Calculated properties

When orthorhombic In2WO4 in #19 is calculated with r²SCAN+rVV10, the bulk modulus B0 is 12 GPa.
We ran r²SCAN+rVV10 on rhombohedral Ca4Sn3Te7 in #166 and found that its bulk modulus B0 is 43 GPa.
We ran r²SCAN on B-type Tb2O3 and found that its bulk modulus B0 is 157 GPa. In experiments on it, the bulk modulus is 133 GPa (powder, synchrotron XRD).
We ran r²SCAN on double perovskite Ba2MgUO6 and found that its bulk modulus B0 is 116 GPa.
We ran r²SCAN on hexagonal Hf9Mo4Ni in #194 and found that its bulk modulus B0 is 148 GPa.
We ran r²SCAN on Ag2CdGeS4 in Pna21 and found that its bulk modulus B0 is 59 GPa.
When trigonal Ni2AlSi2 in #164 is calculated with r²SCAN, the bulk modulus B0 is 170 GPa.
We ran r²SCAN on orthorhombic LiCuO2 in #63 and found that its bulk modulus B0 is 95 GPa.
When Rb4Tl2PbHg8CdS16 in P1 is calculated with r²SCAN+rVV10, the bulk modulus B0 is 20 GPa.
We ran r²SCAN on cubic Sr2AlVO6 in #225 and found that its bulk modulus B0 is 191 GPa.
We ran r²SCAN on Ga3RhO6 in C2/m and found that its bulk modulus B0 is 183 GPa.
We ran r²SCAN on monoclinic Lu2CrO6 in #15 and found that its bulk modulus B0 is 100 GPa.
When monoclinic Ca2FeGaO6 in #14 is calculated with r²SCAN+rVV10, the bulk modulus B0 is 187 GPa.
When rhombohedral In6WO12 in #148 is calculated with r²SCAN, the bulk modulus B0 is 174 GPa.
We ran r²SCAN on orthorhombic FeAlSi in #43 and found that its bulk modulus B0 is 176 GPa.
We ran r²SCAN+rVV10 on rhombohedral ZnGeP2 in #160 and found that its bulk modulus B0 is 81 GPa. As measured, ZnGeP2 (I-42d) has a bulk modulus of 79 GPa (energy-dispersive x-ray diffraction in a diamond anvil cell).